Computed values

Task: estimate the HSE result for orthorhombic PdCuBiS3 (space group No. 19).
Answer: calculated smallest direct gap 1.30 eV and calculated band gap in the presence of spin-orbit coupling 1.09 eV

Task: estimate the HSE result for orthorhombic SiB3 (space group No. 74).
Answer: calculated smallest direct gap 2.22 eV
Experimentally, SiB3 (Imma) has a band gap of 2.0 eV (diffuse reflectance).

Q: What does HSE give for monoclinic MgNa4Si2Se6 (space group No. 5)?
A: The calculated smallest direct gap is 3.77 eV and the calculated band gap in the presence of spin-orbit coupling is 3.70 eV.
When it is measured, the band gap is 2.85 eV (monoclinic) and the band gap is 2.85 eV (UV-vis-NIR diffuse reflectance).

Task: estimate the HSE result for tetragonal PtCa2N2 (space group No. 139).
Answer: calculated smallest direct gap 1.31 eV